β-BBO (BBO), +1% uniaxial deformation along [0001] by PBEsol => average volume per atom 14 Å³/atom; vs experimental value: unstrained BaB2O4 (R3c): volume = 13.73 Å³/atom (293 K, diffraction)
Pb₃Sn₃S₂Te₄ in Pm, no. 6, +0.5% uniaxial deformation along [100] by r2SCAN => average volume per atom 32 Å³/atom
Ag2AlGaS4 in I-42m by MACE-MPA-0 (machine-learned potential) => average volume per atom 22 Å³/atom
In₂CaSiO₆ in Cc, no. 9, under biaxial strain of -1.2% in the (001) plane by PBEsol => average volume per atom 13 Å³/atom
lead thiosilicate in P2₁/m, no. 11 by MS-B86bl => average volume per atom 27 Å³/atom; vs experimental value: Pb2SiS4 (P21/c): volume = 24.43 Å³/atom (diffraction)
NiY₆Ge₂ in P-62m, no. 189, under biaxial strain of -2% in the (10-10) plane by PET-OMAD-S (machine-learned potential) => average volume per atom 24 Å³/atom
MgHfPb2O6 in F-43m by r2SCAN => average volume per atom 14 Å³/atom
Ga₃B₄N₄P₃ in R3m, no. 160, pressurized to 3 GPa by rev-vdW-DF2 => average volume per atom 11 Å³/atom
MgHf₄N₂Te in P-6m2, no. 187 by SevenNet-0 (machine-learned potential) => average volume per atom 17 Å³/atom
cadmium sulfide in P6₃mc, no. 186 by Stillinger-Weber (force field) => average volume per atom 25 Å³/atom; vs experimental value: CdS (F-43m): volume = 24.81 Å³/atom (diffraction)
FeZnPb2O6 in R3, +1.5% uniaxial strain along [0001] by PBEsol => average volume per atom 12 Å³/atom
CoRhIrV in Pmmm, no. 47 by HSE06 => average volume per atom 12 Å³/atom
ZrAl₄GeS₁₀ in Amm2, no. 38 by r2SCAN => average volume per atom 21 Å³/atom
Mg₄RbSb₃ in P4/mmm, no. 123, -1% uniaxial deformation along [001] by PBEsol => average volume per atom 30 Å³/atom
CrW₂TiN₄ in P3m1, no. 156, P3m1 ordered phase, 4% dissimilar pairs by PBEsol => average volume per atom 9 Å³/atom
MnCrV₄ in P4/mmm, no. 123, under biaxial strain of +2.4% in the (100) plane by LDA => average volume per atom 12 Å³/atom
CuCo₃MoTa in R3m, no. 160 by r²SCAN+rVV10 => average volume per atom 13 Å³/atom
rock-salt plutonium monoantimonide by TM => average volume per atom 29 Å³/atom; vs experimental value: volume = 30.15 Å³/atom (diffraction)
oxygen in P4₂/mnm, no. 136, pressurized to 1.5 GPa by rVV10 (remark: doubtful: two programs disagree under rVV10) => average volume per atom 15 Å³/atom
IrMn3Ag2 in Pm by PBEsol => average volume per atom 15 Å³/atom
Au₅AgCo in R3m, no. 160, spins antiparallel between neighbouring (11-20) planes by PBEsol => average volume per atom 16 Å³/atom
Ni₂Pt₂CoMo₃ in Pmmm, no. 47 by PBEsol => average volume per atom 13 Å³/atom
molybdenum, -1.2% uniaxial deformation along [001] by PET-MAD-S 1.6 (machine-learned potential) => average volume per atom 16 Å³/atom; vs experimental value: unstrained Mo (Im-3m): volume = 15.57 Å³/atom (diffraction)
Co₄NbGe₃ in I4/mmm, no. 139 by PBEsol => average volume per atom 12 Å³/atom